## CaCl2 (P42/mnm)
GW (G0W0@LDA) results
calculated smallest direct gap: 8.178 eV
experimental value: CaCl2 (Pnnm): band gap = 10.5 eV (single crystal, XPS and quantum yield)

## tetragonal BaTiO3, at the lattice parameters of PbTiO3
GW (G0W0@PBE) results
calculated smallest direct gap: 4.170 eV
experimental value: unstrained BaTiO3 (P4mm): smallest direct gap = 3.05 eV (298 K, optical absorption)

## cubic perovskite PbSnO3, optimized from Pm-3m input geometry
GW (G0W0@PBE) results
calculated smallest direct gap: 3.775 eV
experimental value: PbSnO3 (Fd-3m): band gap = 2.8 eV (powder, UV-vis diffuse reflectance)

## ordered Sn0.5Si0.5O2 (P2, no. 3)
PBE results
calculated smallest direct gap: 2.875 eV

## SnGeSiO6 (P2, no. 3)
r2SCAN results
calculated smallest direct gap: 3.334 eV

## 3R-WS2 (R3m), -2% biaxial strain in the (10-10) plane
GFN1-xTB (tight binding) results
calculated smallest direct gap: 1.915 eV
experimental value: unstrained WS2 (3R, R3m): smallest direct gap = 2.06 eV (77 K, A exciton transition energy, exciton binding not added)

## ilmenite-type ZnGeO3, uniaxial strain ε = +2% along [1-100]
PBE results
calculated smallest direct gap: 2.110 eV

## ScInAl2N4 (Pm), +0.5% biaxial strain in the (100) plane
GW (G0W0@PBE) results
calculated smallest direct gap: 3.298 eV

## Sc2O3 (R3m, no. 160), uniaxial strain ∥ [1-100]: +1%, transverse dimensions constant
PBE results
calculated smallest direct gap: 3.602 eV
experimental value: unstrained Sc2O3 (Ia-3): band gap = 6.3 eV

## Ba2ScTaO6 (P4/mmm, no. 123)
PBE results
calculated smallest direct gap: 1.241 eV
experimental value: Ba2ScTaO6 (Fm-3m): band gap = 4.66 eV (powder, diffuse reflectance)

## LuNbO4 (P-4m2, no. 115), at the lattice parameters of ScNbO4
rSCAN results
calculated smallest direct gap: 2.341 eV

## RbBe2BO3F2 (R32, no. 155), under 5 GPa
HSE06@PBE results
calculated smallest direct gap: 8.901 eV
experimental value: RbBe2BO3F2 (R32) at ambient pressure: optical gap = 8.18 eV (UV absorption edge)